Mn-Rh-Au compound MnRhAu in No. 129 by MACE-MPA-0 (machine-learned potential) => V/N 16 Å^3/atom
barium titanium antimonide (BaTiSb₂) in No. 63, on the lattice of BaTiBi2 by r²SCAN => computed VBM–CBM gap 0.0 eV
Pt-Ag-Ni compound Pt₃AgNi₄ in No. 10 by EAM (force field) => V/N 13 Å^3/atom
dialuminum triselenide (Al₂Se₃) in No. 33, -0.8% uniaxial strain along [100] by GGA-PBEsol => directionally averaged hole effective mass (harmonic mean) 0.320 m_e, energy difference ΔE with respect to the unstrained lattice 0.447 meV per atom, uniaxial stress (+ tensile, − compressive) -0.777 GPa
magnesium indium zirconium nitride (MgIn₂ZrN₄) in No. 25 by r²SCAN => directionally averaged hole effective mass (harmonic mean) 0.753 m_e
FeNiMn2O6 in R3 by r²SCAN (remark: not the ground state) => computed VBM–CBM gap 0.0 eV
BAl₃P₂As₂ in No. 35 by r²SCAN => ΔH_f -0.4 eV per atom
ZrHf₃Si₃Ge in No. 6 by vdW-DF-cx => V/N 17 Å^3/atom
beryllium mercury sulfide (Be₃HgS₄) in No. 215 by PBE0 => lowest zone-centre optic mode frequency (negative when imaginary) 91.26 cm⁻¹
Sr2TaZrO6 in R-3 by r²SCAN => crystal density 6.674 g cm⁻³, average distance from each atom to its closest neighbor 2.138 Å, unit cell dimension a 5.779 Å, average of the 6 shortest interatomic distances from the Sr site 2.736 Å
Sb₄MnSe₈ in No. 166 by TASK => magnetic moment 0.3 Bohr magnetons per atom
RaSb2O6 in P-31m by GGA-PBEsol => effective mass of electrons 0.38 m_e
tetragonal trizinc diphosphide by GGA-PBEsol => V/N 18 Å^3/atom; vs experiment: volume = 18.59 Å³/atom (diffraction)
strontium tin hydride (Sr₂SnH₈) in No. 12, +2% biaxial strain in the (001) plane by GGA-PBEsol => energy difference ΔE with respect to the unstrained lattice 1.539 meV per atom, avg. in-plane stress (+ = tension) 1.110 GPa
MnP-type rhodium monogermanide by r²SCAN => DOS within ~0.2 eV of E_F 0.455 states/eV per atom
hcp elemental ruthenium in No. 194 by MACE-MPA-0 (machine-learned potential) => K_0 355 GPa; vs experiment: bulk modulus = 327.1 GPa
cesium gold mercury sulfide (CsAuHgS₂) in No. 67 by MGGAC => directionally averaged hole effective mass (harmonic mean) 0.764 m_e
Ni2Cu3 in Immm, +1% biaxial strain in the (100) plane by MEAM (force field) => V/N 12 Å^3/atom
arsenic(II) sulfide (AsS) in No. 164 by GW (G0W0 from r2SCAN) (remark: doubtful) => computed VBM–CBM gap 0.4 eV; vs experiment: AsS (P21/c): band gap = 2.4 eV (single crystal, photoconductivity threshold)
barium copper aluminum sulfide (BaCu₂AlS₄) in No. 121 by r²SCAN => DOS within ~0.2 eV of E_F 0.482 states/eV per atom
PtCo₂CuRuAl₅ in No. 8, -3% uniaxial strain along [010] by SevenNet-l3i5 (machine-learned potential) => V/N 14 Å^3/atom
Ti-W compound TiW₅ in No. 12 by DFT-LDA => V/N 15 Å^3/atom
ordered Zn₀.₅Cd₀.₅Se₂ in No. 14, +6.75% shear strain between [001] and [010] by HSE => computed E_g^dir 1.776 eV, energy difference ΔE with respect to the unstrained lattice 10.08 meV per atom, shear stress component 2.097 GPa
HfSe2 in Pnma by r2SCAN+D3(BJ) => ΔH_f -1.3 eV per atom